GGA-PBEsol run on monoclinic lanthanum zirconium oxide (La2Zr2O7) (space group C2/m, #12) (remark: doubtful) finished: hole mass (harmonic mean over directions) = 1.610 m_e
rev-vdW-DF2 run on rhombohedral stannic sulfide (SnS2) (space group R-3m, #166), P = 1 GPa finished: theoretical smallest direct gap = 1.438 eV; vs measured: SnS2 (P-3m1) at ambient pressure: smallest direct gap = 2.88 eV (optical measurement)
revTPSS run on C8H18N2Te4 (space group C2/m), at 1 GPa finished: electron effective mass = 1.42 electron masses
PET-OMAD-S (machine-learned potential) run on rhombohedral Sn2Ge2Pb3 (space group R3m, #160) finished: volume = 33.8 Å³ per atom
MACE-MPA-0 (machine-learned potential) run on Ga5P2As2Sb (space group C2) (remark: without LO-TO splitting) finished: highest zone-center phonon = 340 cm⁻¹
EAM (force field) run on tetragonal trinickel aluminide (Ni3Al) (space group I4/mmm, #139) finished: shear modulus (Hill average) = 80.32 GPa, Young's modulus (Hill average) = 212.6 GPa, energy relative to the Pm-3m structure = 6.46 meV/atom, Poisson's ratio (Hill average) = 0.323, longitudinal speed of sound in a polycrystal = 6.299 km/s, transverse speed of sound in a polycrystal = 3.220 km/s; vs measured: Ni3Al (L1_2, Pm-3m): shear modulus = 77.3 GPa, Young's modulus = 203.1 GPa; Ni3Al (cubic L12, Pm-3m): Poisson's ratio = 0.305 (ceramic, 300 K)
GGA-PBEsol run on rhombohedral Ag3NbS3Te (space group R3m, #160) finished: theoretical smallest direct gap = 1.798 eV
GGA-PBEsol run on monoclinic BaCF (space group C2/m, #12) finished: formation energy = -1.85 eV per atom